Simulation summary

| Crystal | Symmetry | System | Functional | Result | experiment |
|---|---|---|---|---|---|
| wurtzite GaN | - | palladium interstitial | r2SCAN, against HSE06's band edges | defect donor level below the conduction band edge 2.36 eV; depth ΔE of the deepest defect level from the closer of E<sub>c</sub> and E<sub>v</sub> 0.84 eV | - |
| Sc<sub>2</sub>In<sub>4</sub>O<sub>9</sub> | P-3c1, no. 165 | - | DD-r2SCANH with spin-orbit coupling | computed electronic band gap 4.96 eV | - |
| WMo<sub>2</sub>O<sub>6</sub>(110) surface | P4<sub>2</sub>/mnm, no. 136 | - | r2SCAN+U | surface energy 1.42 J m⁻² | - |
| Ba2CuO2I | P21/m | - | r2SCAN meta-GGA | volume 28.6 Å3/atom | volume 28.10 Å³/atom (diffraction) |